We ran r²SCAN on CuAu-ordered GaAs0.5P0.5 in P-4m2, #115 and found that its low-frequency dielectric constant is 12.3.

We ran GGA-PBEsol on monoclinic yttrium scandium indium nitride Y2ScInN4 in C2/m, #12 (+2.4% strain applied along the [001] axis) and found that its low-frequency dielectric constant is 55.5.

We ran GGA-PBEsol on Ga2Al2GeO8 in C2/m (on the lattice of Ga2Al2SiO8) and found that its low-frequency dielectric constant is 9.4.

We ran GGA-PBEsol on SnSiO4 in Cmmm and found that its low-frequency dielectric constant is 12.9.

When CuAu-type Ga0.5In0.5P (+0.8% (001) biaxial strain) is calculated with GGA-PBEsol (remark: doubtful), the low-frequency dielectric constant is 14.1.

When tetragonal zinc selenide ZnSe in P4/nmm, #129 is calculated with PBE+D3(BJ), the low-frequency dielectric constant is 12.7. In the lab, ZnSe (zincblende, F-43m) shows a static permittivity of 9.2.

We ran GGA-PBEsol on wurtzite MgTe in P63mc, #186 ((10-10)-plane biaxial strain: +4.5%, cell clamped out of plane) and found that its low-frequency dielectric constant is 8.7. Experimentally, unstrained MgTe (β, wurtzite, P63mc) has a static permittivity of 6.1.

We ran GGA-PBE on alpha-NaAlO2 and found that its low-frequency dielectric constant is 8.8.

We ran GGA-PBE on quartz-type GeO2 (+1.2% (0001) biaxial strain) and found that its low-frequency dielectric constant is 6.3. Experimentally, unstrained GeO2 (phase not stated) has a static permittivity of 7.44 (in the basal plane, 298 K, infrared).

We ran r²SCAN on wurtzite InP in P63mc, #186 (+2% strain along [0001], no Poisson relaxation) (remark: doubtful) and found that its low-frequency dielectric constant is 12.6. Experimentally, unstrained InP (cubic, F-43m) has a static permittivity of 12.4.

When trigonal ordered Mg0.5Zn0.5O in P3m1, #156 ((0001)-plane biaxial strain: +3%, cell clamped out of plane) is calculated with GGA-PBE, the low-frequency dielectric constant is 9.0.

We ran GGA-PBE on MgCd2STe2 in Imm2 (remark: doubtful) and found that its low-frequency dielectric constant is 10.7.

When tetragonal Br1 Ca2 Cl1 H2 in P4mm, #99 (-2% (001) biaxial strain) is calculated with PBE+D3(BJ), the low-frequency dielectric constant is 8.3.

When trigonal magnesium zinc oxide MgZn2O3 in P-3m1, #164 (+1.5% (0001) biaxial strain) is calculated with GGA-PBEsol, the low-frequency dielectric constant is 21.1.

When tetragonal calcium gallium tantalum oxide Ca2GaTaO6 in I4/m, #87 is calculated with GGA-PBEsol, the low-frequency dielectric constant is 36.9. Experiment gives Ca(Ga0.5Ta0.5)O3 (alloy, perovskite) a static permittivity of 25 (ceramic, microwave frequency).

We ran GGA-PBEsol on the magnesium oxide MgO (+2.4% (001) biaxial strain) and found that its low-frequency dielectric constant is 11.8. As measured, unstrained MgO (Fm-3m) has a static permittivity of 9.6 (298 K).

We ran r²SCAN on elpasolite Cs2LiYCl6 and found that its low-frequency dielectric constant is 9.4.

We ran r²SCAN on beta-Ge3N4 (+3% (0001) biaxial strain) and found that its low-frequency dielectric constant is 9.5. In experiments on Ge3N4 (phase not stated), the static permittivity is 6.5 (film).

When tetragonal PbTiO3 in P4mm, #99 (-1.5% (110) biaxial strain) is calculated with GGA-PBEsol (remark: doubtful), the low-frequency dielectric constant is 92.0. When unstrained PbTiO3 (tetragonal perovskite, P4mm) is measured, the static permittivity is 200 (298 K).

When LiMgN in Pnma is calculated with GGA-PBEsol, the low-frequency dielectric constant is 11.4.

We ran r²SCAN on trigonal yttrium indium nitride Y2InN3 in P-3m1, #164 and found that its low-frequency dielectric constant is 40.2.

When perovskite KMgF3 in Pm-3m, #221 (-1.5% strain applied along the [110] axis) is calculated with GGA-PBEsol, the low-frequency dielectric constant is 6.6. Experiment gives unstrained KMgF3 (Pm-3m) a static permittivity of 5.39 (single crystal, infrared reflectivity at room temperature).

When tetragonal SiS2 is calculated with DFT-LDA, the low-frequency dielectric constant is 8.2.

When double perovskite Sr2AlSbO6 is calculated with GGA-PBE, the low-frequency dielectric constant is 20.8.